The (11-20) surface of ferroelectric LiTaO3 (R3c) (5.1 Å film) was studied in PBE, where its EA equals 2.50 eV.

VMoS$_{2}$Te$_{2}$ (P-6m2) was studied in PBE+D3(BJ) (remark: doubtful), where its density of electronic states g(E) within roughly 0.4 eV on either side of the Fermi level equals 0.516 states/eV per atom and its spin polarization ratio near the Fermi energy equals -20.81 %.

Within PBE, the point defect In$_\text{Al}$[0] in InAlTe$_{2}$ (R-3m) (28-atom supercell, elemental reference states) is found to have a formation energy of 0.19 eV.

A (11-20)-oriented surface of Zr$_{2}$CN (R-3m) (slab thickness = 4.9 Å) was studied in PBE, where its density of electronic states g(E) within roughly 0.2 eV on either side of the Fermi level equals 0.421 states/eV per atom.

A 2D sheet of Ga$_{2}$SeS (P3m1) (3L) was studied in LDA, where its cleaving energy equals 0.14 J m⁻².

A (001)-oriented surface of Ta$_{2}$VC$_{3}$ (Immm) (slab thickness = 18.6 Å) was studied in vdW-DF2, where its density of electronic states g(E) within roughly 0.2 eV on either side of the Fermi level equals 0.539 states/eV per atom.

Within PBEsol, Ti$_{4}$GaAlC$_{2}$ (P-6m2) is found to have a density of electronic states g(E) within roughly 0.4 eV on either side of the Fermi level of 0.384 states/eV per atom.

Within PBE+D3(BJ), K$_{2}$Pb$_{3}$C$_{3}$O$_{9}$F$_{2}$ (P6$_{3}$/mmc) is found to have a lattice parameter a of 5.319 Å, a lattice parameter c of 23.32 Å, a density of 5.335 g/cm^3, an average nearest-neighbour interatomic distance of 1.716 Å and a mean interlayer d-spacing of 11.66 Å. In experiments on it, a = 5.299, c = 23.233 Å (293 K, diffraction).